DFT-PBEsol run on ScTiAl6 (Fm-3m) finished: longitudinal speed of sound in a polycrystal = 7.790 km/s, transverse speed of sound in a polycrystal = 4.729 km/s, elastic Debye temperature = 615.8 K
PBEsol+D3(BJ) run on BaGeSb (P-6m2), lattice parameters set to BaGeAs values finished: computed band gap = 0.00 eV
BEEF-vdW run on MgPt2In (Pmm2) finished: volume = 17.5 Å³ per atom
DFT (LDA) run on CsYTe2 (R3m) finished: computed smallest direct gap = 1.623 eV
TM run on MgLaNi2As2 (P-3m1) finished: formation energy = -0.83 eV per atom
PBEsol+D3(BJ) run on Ga2Al3N5 (I4/mmm) finished: computed band gap = 1.99 eV [experimental value: Al0.6Ga0.4N (alloy, wurtzite, P63mc): band gap = 4.72 eV (film, 295 K, optical transmission)]
DFT-PBEsol run on V2PtGa (P4/mmm) (remark: without LO-TO splitting) finished: highest zone-center phonon frequency = 280 cm⁻¹
PBEsol0 run on Ruddlesden-Popper Ba2SnO4 (I4/mmm), +4.5% shear strain between [001] and [100] finished: computed smallest direct gap = 5.728 eV, energy relative to the unstrained cell = 4.628 meV/atom, shear stress = 2.075 GPa
DFT-r2SCAN run on Ba10CaLa (I4/mmm) (remark: doubtful: the cell and its end members may not have kept one structure) finished: energy of mixing from Ba5Ca and Ba5La in the P4/mmm structure = 0.183 meV/atom
DFT-r2SCAN run on Rb5KSOTe (P4mm) finished: lowest optical phonon at the zone centre (negative if imaginary) = 27.89 cm⁻¹
rSCAN run on ZrTiV2N2 (Pm) finished: density of states within about 0.2 eV of the Fermi level = 0.495 states/eV per atom
DFT-HSE06 run on BaTe3 (C2/m) finished: formation energy = -0.96 eV per atom
DFT (LDA) run on Sc3N (R-3c) finished: volume = 16.9 Å³ per atom
DFT-PBEsol run on MoAu2 (Fd-3m) (remark: doubtful: two programs disagree under PBEsol) finished: resistivity times mean free path, ρλ (mean over directions) = 9.968 10⁻¹⁶ Ω m²
r2SCAN+rVV10 run on Hf2InC (R3m) finished: formation energy = -0.83 eV per atom
PET-OMat-S (machine-learned potential) run on HfTaIr4Zn2 (P4/mmm) finished: elastic constant C44 = 107.3 GPa, Poisson's ratio (Hill average) = 0.335, longitudinal speed of sound in a polycrystal = 4.411 km/s, transverse speed of sound in a polycrystal = 2.197 km/s, elastic Debye temperature = 294.5 K
PET-OMAD-S (machine-learned potential) run on In5P4Sb (I-4m2), -3% biaxial strain in the (001) plane finished: lowest optical phonon at the zone centre (negative if imaginary) = 38.65 cm⁻¹
vdW-DF3-opt1 run on ZnCN2 (R-3m) finished: volume = 10.5 Å³ per atom [experimental value: ZnCN2 (I-42d): volume = 13.16 Å³/atom (293 K, diffraction)]
PBE0 run on B2NP (P-4m2), at 6 GPa finished: computed smallest direct gap = 2.071 eV
DFT-PBEsol run on PrFeSi (P4/nmm) finished: net magnetic moment = 0.62 μB per atom
DFT-PBEsol run on cubic CdO2 (Pa-3), (110) in-plane biaxial strain of -3.6% finished: lowest optical phonon at the zone centre (negative if imaginary) = 68.68 cm⁻¹, mean electronic relative permittivity = 4.563, long-wavelength refractive index (mean over directions) = 2.136
DFT-r2SCAN run on AuCu2SiS4 (I-42m) finished: resistivity at 300 K = 126.5 μΩ cm
PET-OMat-S (machine-learned potential) run on KAlF2Cl2 (P4/mmm) finished: bulk modulus = 51 GPa
DFT-HSE06 run on BaMnZnF6 (P312) finished: volume = 16.3 Å³ per atom